Computed values

crystal; symmetry; system; functional; remark; mean atomic volume [Å3/atom]; expt.
SrPbO2; R-3m, No. 166; at a pressure of 4 GPa; PBE; -; 17.2; -
Ta; Im-3m, No. 229; -; MACE-MPA-0 (machine-learned potential); -; 18.3; volume 18.01 Å³/atom (diffraction)
half-Heusler HfPtGe; -; -; PET-MAD-S 1.6 (machine-learned potential); -; 19.1; -
MgMn6Sn6; P6/mmm; -1.5% biaxial strain in the (0001) plane; MACE-MPA-0 (machine-learned potential); -; 17.8; -
Sr2MnO4; I4/mmm, No. 139; -; PBEsol; -; 12.5; volume 12.80 Å³/atom (diffraction)
ordered ZnSe0.4Te0.6; I-4m2, No. 119; -; PET-OMat-S+D3(BJ) (machine-learned potential); -; 25.9; -
Ba2PbTiO6; Pmm2, No. 25; -; r²SCAN; -; 14.5; -
LaZnGa; P-6m2, No. 187; -; SevenNet-0 (machine-learned potential); -; 23.5; -
SnCdO2; P4/nmm; -; LDA; -; 16.1; -
WReS2Te2; P-6m2, No. 187; -; PBE+D3(BJ); -; 19.9; -
Sb2Se3; Pnma; -; PBE+D3(BJ); -; 26.4; volume 27.09 Å³/atom (diffraction)
Hf3ScTi4Si8; Pm, No. 6; biaxially strained by +1.6% in the (001) plane; PET-OMat-S (machine-learned potential); -; 16.6; -
AuAg2Sn; P-6m2, No. 187; -; r²SCAN; -; 19.5; -
ErNbO4; I-4m2; -1% biaxial strain in the (001) plane; PBEsol; -; 14.3; -
PtCu2; C2/m; -; PET-MAD-S 1.6 (machine-learned potential); -; 13.0; -
PbSe2O5; P2_1/c, No. 14; -; r²SCAN; -; 15.9; volume 15.58 Å³/atom (295 K, diffraction)
YLuTa2O8; P2, No. 3; biaxially strained by +1.2% in the (010) plane; r²SCAN; -; 12.3; -
CaHfO2F2; R3m, No. 160; -; WC; -; 12.1; -
NiPt; R-3m; -1.2% uniaxial strain along [0001]; MEAM (force field); -; 13.1; -
Cd2SiO4; I4/mmm, No. 139; -; PBE; -; 10.9; -
Li4WO4; I4/m, No. 87; -; MACE-MPA-0 (machine-learned potential); doubtful: it relaxed to a cell whose proportions differ from the given one's by over 8%; 11.5; -
Hg5S3SeTe; Imm2, No. 44; -; PBEsol; -; 27.9; -
Ni3Fe; R-3m, No. 166; at a pressure of 9 GPa; SevenNet-0 (machine-learned potential); -; 10.2; Ni3Fe (Pm-3m) at ambient pressure: volume 11.14 Å³/atom (diffraction)
B2 MgAg; Pm-3m; at 4 GPa; PBE; -; 17.6; MgAg (Pm-3m) at ambient pressure: volume 17.64 Å³/atom (diffraction)
LaCuZn; Imm2, No. 44; -; PBE; -; 21.5; -
Al3P2As; Cm, No. 8; -; GFN1-xTB (tight binding); -; 21.4; -
ordered Ta0.6Nb0.4C; C2/m, No. 12; ε_[010] = -1%, uniaxial; LDA; -; 10.8; -
PbRhPAs; P3m1, No. 156; -; WC; -; 23.3; -
AlN; Fm-3m; -; CHGNet 0.3.0 (machine-learned potential); -; 8.4; AlN (P63mc): volume 10.43 Å³/atom (diffraction)
Pb2ZrNbO6; P4/mmm, No. 123; ε_[001] = +1%, uniaxial; PET-OMAD-S (machine-learned potential); -; 13.8; -
beta-PbF2; -; -; PBEsol; -; 16.7; volume 17.38 Å³/atom (diffraction)
NiPS3; C2/m; +0.5% biaxial strain in the (001) plane; LDA; -; 17.1; -